Simulation summary

| Crystal | Space group | Case | experiment | Theory | Remark | Result |
|---|---|---|---|---|---|---|
| tetragonal Y₃Ru₂Au | No. 123 | -1.5% uniaxial strain along [100] | - | DFT (r2SCAN) | - | lowest optical phonon at the zone centre (negative if imaginary) 58.29 cm⁻¹ |
| rhombohedral CoPt₂NiSi₂ | No. 160 | -0.75% biaxial strain in the (0001) plane | - | SevenNet-0 (machine-learned potential) | doubtful: it relaxed to a cell whose proportions differ from the given one's by over 8% | energy relative to the unstrained cell 0.924 meV/atom; mean in-plane stress, positive in tension -1.292 GPa |
| rhombohedral ordered Rb₂Se₀.₅Te₀.₅ | No. 166 | - | - | hybrid DFT (HSE06) | - | theoretical band gap 2.55 eV |
| KNaAg2C4N4 | P2/m | - | - | HSE06+BSE | - | binding energy of the lowest direct exciton 1.415 eV; energy of the lowest bright exciton 2.931 eV; refractive index at 589 nm with excitons 1.934 |
| ZrSiO4 | P4/nbm | - | ZrSiO4 (I41/amd): volume 10.90 Å³/atom (diffraction) | PET-MAD-S 1.6+D3(BJ) (machine-learned potential) | - | volume 9.7 Å³/atom |
| monoclinic SrRuCdH₆ | No. 8 | - | - | MS2 | doubtful: it includes the strain energy of another functional's geometry | energy of formation -0.31 eV/atom |
| trigonal Cu₂HfP₂ | No. 164 | at 2 GPa | - | optB88-vdW | - | volume 15.3 Å³/atom |
| tetragonal HfZr₃V₄Ge₄ | No. 107 | - | - | AM05 | - | density of states within about 0.4 eV of the Fermi level 0.505 states/eV per atom |
| Nb3Mo2Rh | P4/mmm | - | - | PET-OMAD-S (machine-learned potential) | - | elastic constant C44 47.53 GPa; Poisson's ratio (Hill average) 0.365; longitudinal speed of sound in a polycrystal 5.434 km/s; transverse speed of sound in a polycrystal 2.507 km/s; elastic Debye temperature 332.9 K |
| monoclinic LaAg₃Ga | No. 8 | - | - | rev-vdW-DF2 | - | density of states within about 0.2 eV of the Fermi level 0.445 states/eV per atom |
| trigonal CaMg₅Sb₄ | No. 164 | on the lattice of CaMg5As4 | - | PBE0 | - | theoretical band gap 1.36 eV |
| tetragonal TaTi₂Al₄ | No. 139 | - | - | DFT (r2SCAN) | - | density 5.643 g/cm³; mean distance to the nearest neighbour 2.626 Å; lattice constant a 6.553 Å; lattice constant c 5.272 Å; mean distance from the Ta site to its 4 nearest neighbours 2.813 Å |